compound; space group; system; theory; result; experimental value
Li3CaCuTe3; I-4m2; -; r²SCAN+rVV10; "modulus of elasticity in shear 25 GPa; Young's modulus E 62 GPa"; -
ZnBe2Si3N6; Cm; -; r²SCAN; "modulus of elasticity in shear 158 GPa; Young's modulus E 385 GPa"; -
Cd₃SeS₂; Fdd2, no. 43; -; r²SCAN+rVV10; "modulus of elasticity in shear 16 GPa; Young's modulus E 43 GPa"; -
CoO₂H; Pnma, no. 62; -; r²SCAN+rVV10; "modulus of elasticity in shear 110 GPa; Young's modulus E 274 GPa"; -
Ti6Ni5Ga; P-1; -; r²SCAN; "modulus of elasticity in shear 47.8 GPa; Young's modulus E 130 GPa"; -
CoAlO3; R3c; no spin; r²SCAN+U; "modulus of elasticity in shear 167 GPa; Young's modulus E 414 GPa"; -
Sn₂CaO₄; Imma, no. 74; -; r²SCAN; "modulus of elasticity in shear 19 GPa; Young's modulus E 53 GPa"; -
Ga₂Ir₄CoMn₂Zr; P4/mmm, no. 123; -; r²SCAN; "modulus of elasticity in shear 103 GPa; Young's modulus E 267 GPa"; -
Fe₈Zn₃CaO₁₆; I4̄2d, no. 122; -; r²SCAN+U; "modulus of elasticity in shear 62 GPa; Young's modulus E 167 GPa"; -
VCrMnO₆; Pc, no. 7; -; r²SCAN+U; "modulus of elasticity in shear 104 GPa; Young's modulus E 267 GPa"; -
IrCo₃Mn₂; P3m1, no. 156; -; r²SCAN; "modulus of elasticity in shear 64 GPa; Young's modulus E 171 GPa"; -
Y7Zn2H10; I4/mmm; -; r²SCAN; "modulus of elasticity in shear 51 GPa; Young's modulus E 125 GPa"; -
RuCuO₃; Im3̄, no. 204; -; r²SCAN+U; "modulus of elasticity in shear 95 GPa; Young's modulus E 251 GPa"; -
Zn₃Hf; Pm3̄m, no. 221; -; r²SCAN; modulus of elasticity in shear 37.5 GPa; -
ordered Zr₀.₅Ti₀.₅O₂; C2/m, no. 12; -; r²SCAN; "modulus of elasticity in shear 54 GPa; Young's modulus E 145 GPa"; Zr0.5Ti0.5O2 (alloy, Pbcn): Young's modulus = 161 GPa (impulse excitation on ceramics of several porosities)
ordered Sr₀.₅Ca₁.₅PbSnPo₃Te; Fmmm, no. 69; -; r²SCAN+rVV10; "modulus of elasticity in shear 23 GPa; Young's modulus E 58 GPa"; -